Calculated properties

crystal & space group & system & method & volume [Å³/atom] & experiment \\
\hline
tetragonal OsTcO6 & P4/mmm, tetragonal & - & PBEsol & 13 & - \\
rock-salt CdTe & Fm-3m & - & r²SCAN+D4 & 28 & CdTe (F-43m): volume 34.01 Å³/atom (diffraction) \\
Sn & Fm-3m & - & r²SCAN & 27 & Sn (I41/amd): volume 27.06 Å³/atom (298 K, diffraction) \\
orthorhombic InHg3O2 & Pmma, orthorhombic & - & MACE-MPA-0 (machine-learned potential) & 22 & - \\
orthorhombic SnTiO2Se & Pmm2, orthorhombic & at p = 5 GPa & PET-MAD-S 1.6 (machine-learned potential) & 16 & - \\
rhombohedral MgZnNBr & R3m, rhombohedral & at p = 0.5 GPa & r²SCAN+D3(BJ) & 15 & - \\
Rb3NbO8 & I-42m & - & PBE & 18 & - \\
monoclinic Ba2PbGeF12 & C2/m, monoclinic & uniaxial [010] strain of -3% & PET-MAD-S 1.6 (machine-learned potential) & 15 & - \\
cubic Fe5Co3 & Im-3m, cubic & biaxially strained by -1.5% in the (111) plane & CHGNet 0.3.0 (machine-learned potential) & 11 & - \\
orthorhombic HInO2 & Pmn2_1, orthorhombic & - & PET-OMAD-S (machine-learned potential) & 10 & volume 9.80 Å³/atom (diffraction) \\
monoclinic Ti5C2N3 & C2/m, monoclinic & - & PET-OMat-S (machine-learned potential) & 10 & - \\
B2 CoFe & - & uniaxial [111] strain of +1% & EAM (force field) & 11 & unstrained CoFe (Pm-3m): volume 11.66 Å³/atom (diffraction) \\
cubic TaMnRuAl & F-43m, cubic & biaxially strained by -0.5% in the (001) plane & PBE & 14 & - \\
TiZrSe4 & Imma & - & r²SCAN & 25 & TiZrSe4 (P2/m): volume 23.13 Å³/atom (diffraction) \\
A15 Mo3Os & Pm-3n & +2.4% biaxial strain in the (001) plane & PBEsol & 16 & unstrained Mo3Os (Pm-3n): volume 15.33 Å³/atom (diffraction) \\
LiNbO3-type MgSiO3 & - & uniaxial [1-100] strain of -1.6% & PBEsol & 8 & unstrained MgSiO3 (Pbca): volume 10.42 Å³/atom (diffraction) \\
orthorhombic WTiO4 & Cmmm, orthorhombic & uniaxial [001] strain of -0.5% & PBE & 11 & - \\
hexagonal TlBi2 & P6/mmm, hexagonal & - & vdW-DF-cx & 32 & - \\
hexagonal GaAl5N6 & P-6m2, hexagonal & - & PBEsol & 10 & - \\
A7 Sb & - & biaxially strained by -1% in the (0001) plane & PBEsol & 30 & unstrained Sb (R-3m): volume 30.20 Å³/atom (diffraction) \\
SnGePb3 & Cm & - & PBEsol & 36 & - \\
orthorhombic Al4P3As & Amm2, orthorhombic & - & GFN1-xTB (tight binding) & 21 & - \\
CsRbLi4Cl6 & C2/m & -0.5% biaxial strain in the (001) plane & SevenNet-l3i5 (machine-learned potential) & 24 & - \\
hexagonal TiMo3Se8 & P-6m2, hexagonal & - & optB88-vdW & 22 & - \\